First-principles data

We ran HSE06@PBE on HfSnS4 in P-3m1 (-0.8% uniaxial strain along [11-20]) and found that its calculated energy band gap is 1.91 eV.

When 2H-WS2 in P63/mmc is calculated with HSE06@PBE, the calculated energy band gap is 1.46 eV. In experiments on it, the band gap is 1.35 eV (2H, bulk).

When MgO3Zn2 in Cm is calculated with DFT (r2SCAN), the calculated energy band gap is 1.86 eV. When MgO3Zn2 (alloy, P63mc) is measured, the band gap is 3.99 eV (film, optical transmission).

When InAs (indium arsenide) (-1.6% biaxial strain parallel to (001)) is calculated with DFT (PBEsol), the calculated energy band gap is 0.00 eV. In the lab, unstrained InAs (cubic, F-43m) shows a band gap of 0.35 eV (293 K).

When cubic perovskite cesium cadmium fluoride in Pm-3m (+2% [110] uniaxial strain, lateral dimensions fixed) is calculated with DFT (PBEsol), the calculated energy band gap is 3.13 eV.

We ran r2SCAN+rVV10 on TaC (tantalum carbide) in P-6m2 (constrained to the TaN lattice) and found that its calculated energy band gap is 0.00 eV.

We ran PBE0 on CrNaP2S7 in C2 and found that its calculated energy band gap is 3.58 eV.

When Cd5MgS6 in Cm is calculated with PBE0@PBE, the calculated energy band gap is 3.08 eV.

We ran HSE06@PBE on h-magnesium oxide (+2.25% [0001] uniaxial strain, lateral dimensions fixed) and found that its calculated energy band gap is 4.70 eV. When unstrained MgO (Fm-3m) is measured, the band gap is 7.8 eV.

When cubic perovskite cesium lead fluoride (ε_[001] = +1%, uniaxial) is calculated with DFT (PBE), the calculated energy band gap is 2.70 eV.

When Ge5SiN8 in F-43m (+3% biaxial strain in the (111) plane, other dimensions held) is calculated with HSE06@PBE, the calculated energy band gap is 2.49 eV.

When c-boron phosphide (-3% biaxial strain parallel to (111)) is calculated with PBE0, the calculated energy band gap is 2.38 eV. As measured, unstrained BP (adamantine, F-43m) has a band gap of 2.0 eV (300 K).

We ran DFT (PBEsol) on a two-dimensional structure of Sc2SeTe2 (remark: doubtful: the gap is so narrow that the bands may be crossed or inverted) and found that its calculated energy band gap is 0.12 eV.

We ran rVV10 on HgS2Sb in R-3m and found that its calculated energy band gap is 0.00 eV.

When Co6TaW in P-6m2 is calculated with DFT (PBE), the calculated energy band gap is 0.00 eV.

We ran PBE0@PBE on ZnP4 (zinc tetraphosphide) in P41212 (ε_[100] = -1.2%, uniaxial) and found that its calculated energy band gap is 1.93 eV.

We ran GW (G₀W₀@LDA) on ClCsIRb in P4mm and found that its calculated energy band gap is 6.36 eV.

When Mo3Se3Te5W in P3m1 is calculated with HSE06@PBE, the calculated energy band gap is 1.00 eV.

We ran PBE+SOC on ZrNb5 in P2/m (-0.75% uniaxial strain along [010]) and found that its calculated energy band gap is 0.00 eV.

When MoS2Se2W in Cm (-0.75% biaxial strain parallel to (100)) is calculated with DFT (LDA), the calculated energy band gap is 0.91 eV. In experiments on MoS2Se2W (alloy, P63/mmc), the optical gap is 1.74 eV (nanostructure, UV-Vis absorbance).

When IO2PTh2 in P4mm is calculated with HSE03, the calculated energy band gap is 0.83 eV.

When tetragonal barium titanate (+1.5% biaxial strain parallel to (001)) is calculated with GW (G₀W₀@PBE), the calculated energy band gap is 3.20 eV. Experimentally, BaTiO3 (P4mm) has a band gap of 3.3 eV (n-type).

When N2TaTi in Cm (Imm2 ordering, 62% unlike pairs) is calculated with HSE06+D3(BJ), the calculated energy band gap is 0.00 eV.

When 1T-germanium disulfide in P-3m1 is calculated with GW (G₀W₀@PBE), the calculated energy band gap is 1.28 eV. Measurements on GeS2 (phase not stated) find a band gap of 3.4 eV.

We ran AM05 on paraelectric lithium niobate (under 6 GPa) and found that its calculated energy band gap is 2.67 eV. Experimentally, LiNbO3 (R3c) at ambient pressure has a band gap of 4.0 eV (approximate).

We ran revTPSS on Co3FeMnNi3 in P-4m2 (+2% biaxial strain parallel to (001)) and found that its calculated energy band gap is 0.00 eV.

We ran PBE0 on C (carbon) in Fd-3m (under 2 GPa) and found that its calculated energy band gap is 6.52 eV. Measurements on C (diamond, Fd-3m) at ambient pressure find a band gap of 5.5 eV (298 K).

When rutile tin dioxide (+2% biaxial strain parallel to (001)) is calculated with HSE06@PBE, the calculated energy band gap is 2.55 eV. In the lab, unstrained SnO2 (rutile, P42/mnm) shows a band gap of 3.8 eV (powder, UV-vis-NIR diffuse reflectance).

When B2Nb2O7S in Cm (-3% biaxial strain parallel to (010)) is calculated with DFT (PBE), the calculated energy band gap is 1.21 eV.

We ran DFT (LDA) on Ba2HfO6Zr in Fm-3m (+1% biaxial strain parallel to (001)) and found that its calculated energy band gap is 3.16 eV.

When zinc-blende GaN in F-43m is calculated with optB88-vdW, the calculated energy band gap is 1.41 eV. Experimentally, it has a band gap of 3.23 eV (cubic, 300 K).

We ran GW (G₀W₀@PBE) on GaAlAs2 in P3m1 and found that its calculated energy band gap is 1.52 eV.